Computed values

Rb<sub>2</sub>NiTe<sub>2</sub> (Immm), +4.5% [100]/[010] shear strain / LDA (remark: without LO-TO splitting) / ω<sub>max</sub>(Γ): 259 cm^-1
ordered Ta<sub>0.5</sub>Nb<sub>0.5</sub>N (Imm2) / PBEsol (remark: without LO-TO splitting) / ω<sub>max</sub>(Γ): 595 cm^-1
γ-copper(I) bromide (F-43m), +0.8% [110] uniaxial strain / GFN1-xTB (tight binding) (remark: without LO-TO splitting) / ω<sub>max</sub>(Γ): 169 cm^-1; vs lab value: unstrained CuBr (F-43m): highest zone-centre phonon 138 cm⁻¹ (single crystal, 80 K, Raman)
Nb<sub>2</sub>WTiO<sub>8</sub> (Pm) / SevenNet-l3i5 (machine-learned potential) (remark: without LO-TO splitting) / ω<sub>max</sub>(Γ): 593 cm^-1
ZnCNi3 (Pm-3m), on the lattice of MgCNi3 / LDA (remark: without LO-TO splitting) / ω<sub>max</sub>(Γ): 608 cm^-1
MgSiN<sub>2</sub> (magnesium silicon nitride) (R-3m) / PBE (remark: without LO-TO splitting) / ω<sub>max</sub>(Γ): 753 cm^-1; vs lab value: MgSiN2 (wurtzite-derived orthorhombic, Pna21): highest zone-centre phonon 1026 cm⁻¹ (powder, Raman)
CdZnSSe (P3m1) / Stillinger-Weber (force field) (remark: without LO-TO splitting) / ω<sub>max</sub>(Γ): 424 cm^-1
Na<sub>6</sub>GaAlF<sub>12</sub> (R-3m) / PET-MAD-S 1.6 (machine-learned potential) (remark: without LO-TO splitting) / ω<sub>max</sub>(Γ): 679 cm^-1
Pt3Cu (Pmmm) / MEAM (force field) (remark: without LO-TO splitting) / ω<sub>max</sub>(Γ): 186 cm^-1
WC-type tantalum arsenide, +1.5% (0001) biaxial strain / PET-MAD-S 1.6 (machine-learned potential) (remark: without LO-TO splitting) / ω<sub>max</sub>(Γ): 248 cm^-1; vs lab value: TaAs (I41md): highest zone-centre phonon 261 cm⁻¹ (at room temperature, by polarised Raman scattering, on a single crystal)
ordered Ga<sub>0.5</sub>Al<sub>0.5</sub>N (P3m1) / revPBE (remark: without LO-TO splitting) / ω<sub>max</sub>(Γ): 688 cm^-1
Heusler FeCo2In (Fm-3m), at 9 GPa / LDA (remark: without LO-TO splitting) / ω<sub>max</sub>(Γ): 274 cm^-1